Crystal & Space group & System & Functional & Remark & Result & experiment \\
\hline
HfSi₂N₄ & Cc & - & PET-OMAD-S (machine-learned potential) & - & volume 10.6 Å³ per atom & - \\
HfNbCo₂Si₂ & Pmc2₁ & - & DFT-PBE & - & density 8.861 g/cm³; mean distance to the nearest neighbour 2.425 Å; lattice constant a 3.733 Å; lattice constant b 7.094 Å; lattice constant c 6.303 Å; mean distance from the Nb site to its 16 nearest neighbours 2.928 Å & - \\
SnGe₂Te₃ & Cm & -1% (100) biaxial strain & PET-OMat-S (machine-learned potential) & - & volume 29.8 Å³ per atom & - \\
Ti₂CN & Pmm2 & +2.4% biaxial strain parallel to (100), zero out-of-plane strain & PET-OMat-S (machine-learned potential) & - & energy relative to the unstrained cell 17.66 meV/atom; mean in-plane stress, positive in tension 10.73 GPa & - \\
Li5ZrNAs2 & P4/mmm & - & DFT-r2SCAN & - & density 3.507 g/cm³; mean distance to the nearest neighbour 2.251 Å; lattice constant a 5.655 Å; lattice constant c 4.290 Å; mean distance from the Zr site to its 2 nearest neighbours 2.145 Å & - \\
RuFe₃Si₄ & R3 & +1% biaxial strain parallel to (0001), zero out-of-plane strain & DFT-PBE & doubtful: the gap is so narrow that the bands may be crossed or inverted & calculated smallest direct gap 0.193 eV & - \\
InGaS₂ & R3m & - & PET-OMAD-S+D3(BJ) (machine-learned potential) & - & formation energy -0.63 eV per atom & - \\
W3VS4Te4 & Pm & - & vdW-DF-C09 & doubtful: it includes the strain energy of another functional's geometry & formation energy -0.52 eV per atom & - \\
LiAl₇ & P6̄m2 & - & DFT-PBEsol & - & calculated band gap 0.00 eV & - \\
cubic SrNbO₃ & - & - & DFT-r2SCAN & - & Poisson's ratio (Hill average) 0.298; longitudinal speed of sound in a polycrystal 7.312 km/s; transverse speed of sound in a polycrystal 3.922 km/s; elastic Debye temperature 552.2 K & - \\
CuPt-ordered InGaSb2 & R3m & - & PBE+D3 & without LO-TO splitting & highest zone-center phonon 209 cm⁻¹ & - \\
Ga₂CS & R3m & +2% axial strain in the [0001] direction & WC & - & calculated smallest direct gap 1.043 eV & - \\
chromium(VI) oxide & Ama2 & -3.6% (001) biaxial strain & r2SCAN+rVV10 & - & hole mass (harmonic mean over directions) 2.307 m_e; energy relative to the unstrained cell 8.436 meV/atom; mean in-plane stress, positive in tension -2.911 GPa & - \\
GeSi₃C & R3m & +1.2% (0001) biaxial strain & MACE-MPA-0 (machine-learned potential) & - & energy relative to the unstrained cell 2.310 meV/atom; mean in-plane stress, positive in tension 1.830 GPa & - \\
tantalum(V) oxide & I4/mmm & - & DFT-PBE & - & volume 19.0 Å³ per atom & Ta2O5 (Pmmm): volume 12.73 Å³/atom (diffraction) \\
WMo₃O₈ & P6̄m2 & +2% axial strain in the [11̄00] direction & DFT (LDA) & - & hole mass (harmonic mean over directions) 0.510 m_e & - \\
CoPdSbAs & Pmm2 & - & DFT-r2SCAN & - & lattice constant a 3.771 Å; lattice constant b 5.366 Å; lattice constant c 6.721 Å; density 8.841 g/cm³; mean distance to the nearest neighbour 2.493 Å; shortest distance from Pd to its first shell of neighbours 2.627 Å & - \\
ZnTlGaO₄ & R3m & 1.5 GPa & DFT-PBEsol & - & volume 12.2 Å³ per atom & - \\
SnGeSi2O8 & Immm & +1% uniaxial strain along [100] & PBE0@PBE & - & calculated smallest direct gap 5.182 eV & - \\
ScAlN₂ & C2/m & +3% (001) biaxial strain & DFT-PBEsol & - & volume 10.3 Å³ per atom & - \\
Ga3AlN4 & Amm2 & - & DFT-r2SCAN & - & electron effective mass 0.21 electron masses & - \\
rutile-type chromium dioxide & - & +1.5% axial strain in the [001] direction & SevenNet-0 (machine-learned potential) & - & volume 10.1 Å³ per atom & unstrained CrO2 (P42/mnm): volume 9.50 Å³/atom (diffraction) \\
Y₆InAlN₈ & C2/m & - & PET-OMAD-S (machine-learned potential) & - & volume 13.3 Å³ per atom & - \\
CrZn₂Te₃ & Imm2 & - & MACE-MPA-0 (machine-learned potential) & - & formation energy -0.27 eV per atom & - \\
Sc₂InAlO₆ & Cm & - & MACE-MPA-0 (machine-learned potential) & - & volume 11.9 Å³ per atom & - \\
h-boron nitride & - & 2 GPa & DFT (LDA) & - & volume 8.3 Å³ per atom & BN (P63/mmc) at ambient pressure: volume 9.04 Å³/atom (diffraction) \\
titanium arsenide & F4̄3m & - & DFT-PBEsol & - & density of states within about 0.2 eV of the Fermi level 1.000 states/eV per atom; mean Fermi velocity 2.844 10⁵ m/s; energy relative to the P63/mmc structure 750.5 meV/atom & - \\
CuAlSn & I4mm & - & AM05 & - & volume 17.5 Å³ per atom & - \\
cubic inverse perovskite Ca₃SiO & - & - & DFT-PBE & - & volume 21.0 Å³ per atom & Ca3SiO (Pnma): volume 20.98 Å³/atom (diffraction) \\
In₃Al₂As₅ & Imm2 & - & HSEsol & - & calculated band gap 1.20 eV & - \\
Cd₄SSeTe₂ & P3m1 & P3m1 ordering, 30% unlike pairs & LAK & doubtful: it includes the strain energy of another functional's geometry & formation energy -0.71 eV per atom & - \\
Hf₂Nb₂C₃N & R3m & using the Hf₂Zr₂C₃N cell parameters & DFT-PBEsol & - & density of states within about 0.2 eV of the Fermi level 0.383 states/eV per atom & - \\